First-principles data

The (110) surface of KAuC₂ in P4/mmm (9.0 Å thick film) was studied in HSE06 hybrid DFT, where its calculated minimum direct band gap equals 2.911 eV.

Within DFT (PBEsol), the (010) surface of GaNbO₄ in Pnc2 (7.0 Å thick film) is found to have a calculated minimum direct band gap of 3.183 eV.

Within DFT (PBEsol), the (010) surface of PbSnSSe in P2₁/m (4.2 Å thick film) is found to have a calculated minimum direct band gap of 1.467 eV.

BeCdSe₂ in Pna2₁ was studied in HSE12s, where its calculated minimum direct band gap equals 2.910 eV.

Within BEEF-vdW, the (101̄0) surface of CdSnCl₆ in R3̄ (9.0 Å thick film) is found to have a calculated minimum direct band gap of 1.565 eV.

Within HSE03, the (010) surface of SrCa₂Te₃ in Immm (12.8 Å thick film) is found to have a calculated minimum direct band gap of 2.381 eV.

Within HSE06 hybrid DFT, the (100) surface of FrNaH₂ in P4/nmm (18.0 Å thick film) is found to have a calculated minimum direct band gap of 3.322 eV.

Within HSE06 hybrid DFT, the (001) surface of La2GaN3 in C2/c (5.9 Å film) is found to have a calculated minimum direct band gap of 2.380 eV.

Experiment gives HfO2 (monoclinic, P21/c) a smallest direct gap of 5.61 eV (powder, 300 K, diffuse reflectance). Within HSE06 hybrid DFT, cotunnite HfO₂ in Pnma is found to have a calculated minimum direct band gap of 5.012 eV.

Within HSE06+D3, a sheet of ordered HfS₁.₅Se₀.₅ in P3̄m1 (2-layer-thick film) is found to have a calculated minimum direct band gap of 1.619 eV.

The (100) surface of BiCoO3 in Pnma (10.9 Å film) was studied in HSE06 hybrid DFT, where its calculated minimum direct band gap equals 1.835 eV.

Within PBEsol+D3, ordered MgS₀.₅Se₀.₅ in I4̄2d is found to have a calculated minimum direct band gap of 2.915 eV.

Within HSE06 hybrid DFT, Cd2ZnS2Te in Cm is found to have a calculated minimum direct band gap of 1.427 eV.

Within r2SCAN meta-GGA, Hg₂ZnTe₃ in I4̄m2 (remark: doubtful: the gap is so narrow that the bands may be crossed or inverted) is found to have a calculated minimum direct band gap of 0.108 eV.

Within HISS, a sheet of InSbSe in Pm (4-layer-thick film) is found to have a calculated minimum direct band gap of 1.034 eV and a hole effective mass (harmonic mean over directions) of 1.454 m0.

A sheet of InRhBr₆ in C2 (number of layers: 1) was studied in TASK, where its calculated minimum direct band gap equals 2.301 eV.

SiN₂ in Pa3̄ was studied in BEEF-vdW, where its calculated minimum direct band gap equals 6.087 eV.

Within r2SCAN meta-GGA, the (100) surface of CdHg₄S₂Se₃ in Imm2 (6.4 Å thick film) is found to have a calculated minimum direct band gap of 1.077 eV.

Cs₂GeF₂Cl₄ in I4/mmm was studied in r2SCAN meta-GGA, where its calculated minimum direct band gap equals 3.633 eV.

Within DFT-LDA, the (010) surface of CdZn₃S₂Se₂ in Cm (9.9 Å thick film) is found to have a calculated minimum direct band gap of 1.911 eV.

Within r²SCAN+D3(BJ), the (10-10) surface of Sr2MgS3 in P-3m1 (14.0 Å film) is found to have a calculated minimum direct band gap of 2.148 eV.

Within HSE06+D3(BJ), a sheet of ZrSnSe₄ in Cmc2₁ (3-layer-thick film) is found to have a calculated minimum direct band gap of 1.219 eV.

Within HSE06 hybrid DFT, Cs₆AlSb₃ in P2₁/m is found to have a calculated minimum direct band gap of 1.212 eV.

Within revTPSS, Li₂SiO₃ in Cmc2₁ is found to have a calculated minimum direct band gap of 5.779 eV.